{"compound": "AuGaSe2", "space_group": "Pna21, orthorhombic", "method": "optB86b-vdW", "theoretical smallest valence-to-conduction band gap at the same k-point [eV]": 1.081}
{"compound": "Tl2SeCl2Br4 (101)", "space_group": "I4/m, tetragonal", "system": "d_slab = 11.6 Å", "method": "EV93", "theoretical smallest valence-to-conduction band gap at the same k-point [eV]": 2.239}
{"compound": "PbO", "space_group": "P63mc, hexagonal", "system": "isolated sheet, 2L", "experimental value": "bulk PbO (P4/nmm): smallest direct gap = 2.84 eV (300 K, optical absorption)", "method": "TASK", "theoretical smallest valence-to-conduction band gap at the same k-point [eV]": 3.423}
{"compound": "BaMgF4", "system": "(010) surface slab, around 7 Å in thickness", "method": "HISS", "theoretical smallest valence-to-conduction band gap at the same k-point [eV]": 9.752}
{"compound": "PbBiO2Cl", "space_group": "Cmcm", "experimental value": "optical gap = 2.45 eV (at an unstated temperature, by diffuse reflectance, on a powder)", "method": "HSEsol", "theoretical smallest valence-to-conduction band gap at the same k-point [eV]": 3.085}
{"compound": "MgCdSSe (110)", "space_group": "P4/mmm, tetragonal", "system": "d_slab = 13.6 Å", "method": "HSE06", "theoretical smallest valence-to-conduction band gap at the same k-point [eV]": 1.617}
{"compound": "InAlS2Se", "space_group": "Cmc21", "system": "sheet, 2 layers", "method": "SCAN+rVV10", "theoretical smallest valence-to-conduction band gap at the same k-point [eV]": 2.427}
{"compound": "MgZn3S3Se (11-20)", "space_group": "P3m1, trigonal", "system": "d_slab = 3.9 Å", "method": "MS1", "theoretical smallest valence-to-conduction band gap at the same k-point [eV]": 3.477}
{"compound": "BaSiF6 (110)", "space_group": "Fm-3m, cubic", "system": "d_slab = 12.1 Å", "method": "HSE12+SOC", "theoretical smallest valence-to-conduction band gap at the same k-point [eV]": 7.619}
{"compound": "FrK2As (110)", "space_group": "Fm-3m, cubic", "system": "d_slab = 5.9 Å", "method": "r2SCAN", "theoretical smallest valence-to-conduction band gap at the same k-point [eV]": 0.160}
{"compound": "BiSeI (010)", "space_group": "Pnma, orthorhombic", "system": "d_slab = 4.2 Å", "experimental value": "BiSeI (Pnma): smallest direct gap = 1.39 eV (film, room-temperature photoluminescence peak)", "method": "r2SCAN", "theoretical smallest valence-to-conduction band gap at the same k-point [eV]": 2.410}
{"compound": "In3Ga2P5 (100)", "space_group": "C2, monoclinic", "system": "d_slab = 9.0 Å", "method": "PBEsol", "theoretical smallest valence-to-conduction band gap at the same k-point [eV]": 1.244}